Calculated properties

## WVC [Pmn21, no. 31]
revPBE results
calculated VBM–CBM gap: 0.00 eV

## MoTaS2Se2 [P-6m2, no. 187]
PBE+D3(BJ) results
V/N: 19.2 Å³/atom

## InGaAlAs3 [P1]
PET-OMAD-S (machine-learned potential) results
bulk modulus B: 61 GPa

## ordered Si0.5Ge0.5 [Pmma, no. 51]
HSE06@PBE results
calculated lowest direct band-gap energy E_dir: 1.167 eV

## Ge3Sn [P-4m2], +2% biaxial strain in the (100) plane
MACE-MPA-0 (machine-learned potential) results
E_strain: 6.283 meV/atom
half-trace of the in-plane stress tensor (compression negative): 1.875 GPa

## SbVO4 [Cmmm, no. 65], using the SbNbO4 cell parameters
DFT (PBEsol) results
magnetization M: 0.20 μB per atom

## SnSi4C5 [I-4]
DFT (r2SCAN) results
V/N: 11.3 Å³/atom

## ordered In0.5Ga0.5N [P-4m2, no. 115], -3% biaxial strain parallel to (001)
DFT (PBE) results
εzz (z normal to the (001) plane): 3.253 %

## NbFeCdO5 [C2/c, no. 15]
DFT (r2SCAN) results
maximum local spin moment: 4.010 Bohr magnetons

## TaVO2Se2 [Cmmm, no. 65]
DFT (r2SCAN) results
DOS near EF (about ±0.4 eV): 0.422 states/eV per atom
maximum local spin moment: 1.842 Bohr magnetons

## tetragonal barium peroxide [I4/mmm, no. 139]
DFT (PBE) results
remark: doubtful
refractive index difference ne − no: 0.059

## SnCo2Au [P-6m2, no. 187], magnetic moments reversed on every other (0001) plane
DFT (PBE) results
maximum local spin moment: 0.000 Bohr magnetons

## AlGaTlP3 [Imm2, no. 44]
PET-MAD-S 1.6 (machine-learned potential) results
lowest zone-center optical phonon frequency (negative if imaginary): 58.09 cm^-1

## Ta2Si3C2Ge3 [R3m, no. 160]
DFT (r2SCAN) results
volumetric mass density: 7.166 g/cc
average distance from each atom to its closest neighbor: 2.168 angstrom
a-axis lattice constant: 3.209 angstrom
lattice constant c: 53.64 angstrom
average Ta-site bond length (first coordination sphere): 2.415 angstrom

## ordered AgBr0.5I0.5 [C2/m, no. 12]
SevenNet-l3i5 (machine-learned potential) results
V/N: 27.4 Å³/atom

## GeSi3 [R3m], +1% biaxial strain in the (0001) plane
DFT (PBEsol) results
calculated lowest direct band-gap energy E_dir: 0.835 eV

## CdMg2ZnTe4 [P-42m], +2% uniaxial strain along [100]
CHGNet 0.3.0+D3(BJ) (machine-learned potential) results
V/N: 32.1 Å³/atom

## Y2TbO4Cl [P4/mmm, no. 123], under 3 GPa pressure
DFT (PBE) results
a-axis lattice constant: 3.878 angstrom
lattice constant c: 8.704 angstrom
volumetric mass density: 5.534 g/cc
average distance from each atom to its closest neighbor: 2.338 angstrom
average Tb-site bond length (8 nearest neighbors): 2.384 angstrom

## Hf2BiKO6 [I-42m, no. 121]
LAK results
electron band mass: 0.47 m0

## scandium arsenate [I-4, no. 82]
DFT (PBE) results
remark: without LO-TO splitting
maximum zone-center phonon frequency (no LO-TO splitting): 927 cm^-1

## Li2TiF6 [P42/mnm], -3% biaxial strain in the (001) plane
PET-MAD-S 1.6 (machine-learned potential) results
V/N: 10.1 Å³/atom
experiment: unstrained Li2TiF6 (P42/mnm): volume = 10.64 Å³/atom (diffraction)

## Hf3Si3P8 [C2, no. 5]
PET-OMat-S+D3(BJ) (machine-learned potential) results
polycrystalline shear modulus in the Voigt-Reuss-Hill approximation: 36.55 GPa
E_VRH: 94.70 GPa
Poisson's ratio (Hill): 0.295
longitudinal sound speed in the polycrystalline material: 4.853 km/s
polycrystalline shear wave velocity: 2.616 km/s
Debye temperature from elastic constants: 324.3 K

## tin monophosphide [P-3m1, no. 164]
DFT (PBEsol) results
V/N: 24.7 Å³/atom

## Zr2CN [R-3m, no. 166]
DFT-LDA results
DOS near EF (about ±0.2 eV): 0.262 states/eV per atom
average electron speed at the Fermi level: 8.002 10⁵ m/s